{"compound": "RhMnP", "space_group": "P-62m", "method": "r²SCAN", "compression modulus [GPa]": 170, "observed": "bulk modulus = 213.5 GPa (high-pressure X-ray diffraction)"}
{"compound": "Sr3Zn2Sn2", "space_group": "Immm", "method": "r²SCAN", "compression modulus [GPa]": 38}
{"compound": "SnCd14Te16", "space_group": "I-42m", "method": "r2SCAN+rVV10", "compression modulus [GPa]": 26}
{"compound": "CsHf6Ta6Ge3C6Cl6", "space_group": "P-62m", "method": "r²SCAN", "compression modulus [GPa]": 67}
{"compound": "SrBeS2", "space_group": "I-42d", "method": "r²SCAN", "compression modulus [GPa]": 60}
{"compound": "SiN", "space_group": "P63/mmc", "method": "r²SCAN", "compression modulus [GPa]": 84}
{"compound": "Hf2Lu3N4", "space_group": "C2/m", "method": "r²SCAN", "compression modulus [GPa]": 183}
{"compound": "BiSbO2S", "space_group": "P21/m", "method": "r2SCAN+D4", "compression modulus [GPa]": 23}